{"compound": "CuAu-I-type GaAs0.5Sb0.5", "system": "[001] axis strained uniaxially by -0.5%", "method": "GGA-PBEsol", "volume [Å3/atom]": 25.5}
{"compound": "ordered GaTe0.5Se0.5", "space_group": "P-6m2", "system": "external pressure of 2 GPa", "method": "PBE+D3(BJ)", "a-axis length [Å]": 3.881, "unit-cell edge length c [Å]": 15.80, "ρ_calc [g/cm3]": 5.575, "avg. NN distance r_NN [Å]": 2.493, "shortest Te–neighbor distance in the first coordination shell [Å]": 2.619, "distance from tellurium to the furthest atom in its first coordination sphere [Å]": 2.619}
{"compound": "Ru2CuAl5", "space_group": "Pmm2", "method": "GGA-PBEsol", "formation energy per atom [eV/atom]": -0.42}
{"compound": "Mn3FeP4", "space_group": "Pm", "method": "AM05", "net spin moment [Bohr magnetons per atom]": 0.52}
{"compound": "InPb4Te5", "space_group": "I4/mmm", "system": "[100] axis strained uniaxially by -3%", "method": "r²SCAN", "remark": "doubtful: the k-mesh, or the interpolation on it, may be too coarse", "electronic DOS in a window of about ±0.2 eV centered on the Fermi energy [states/eV per atom]": 0.144}
{"compound": "ordered Sn0.25Ge0.75Se", "space_group": "Pm", "method": "GGA-PBE", "electron band mass [m0]": 0.22}
{"compound": "In2GaPSb2", "space_group": "Imm2", "method": "WC", "calculated band gap E_g [eV]": 0.00}
{"compound": "CaCu5-type YCu5", "system": "(0001) plane strained biaxially by -1.5%, remaining dimensions unchanged", "method": "GGA-PBEsol", "remark": "doubtful: the average over energy may be far from the value at the Fermi level itself, and can even change the other way", "electronic DOS in a window of about ±0.2 eV centered on the Fermi energy [states/eV per atom]": 0.536}
{"compound": "GaN", "space_group": "P6_3/mmc", "measured": "GaN (P63mc): band gap 3.4 eV (bulk)", "method": "GW (G0W0 from PBE)", "calculated band gap E_g [eV]": 1.83}
{"compound": "YScGaN3", "space_group": "Imm2", "method": "GGA-PBEsol", "electron band mass [m0]": 0.34}
{"compound": "alpha-CsPbCl3", "method": "vdW-DF-C09", "remark": "doubtful: it includes the strain energy of another functional's geometry", "formation energy per atom [eV/atom]": -1.82}
{"compound": "GaS", "space_group": "R-3m", "measured": "GaS (P63/mmc): volume 21.57 Å³/atom (diffraction)", "method": "PBE+D3(BJ)", "volume [Å3/atom]": 21.8}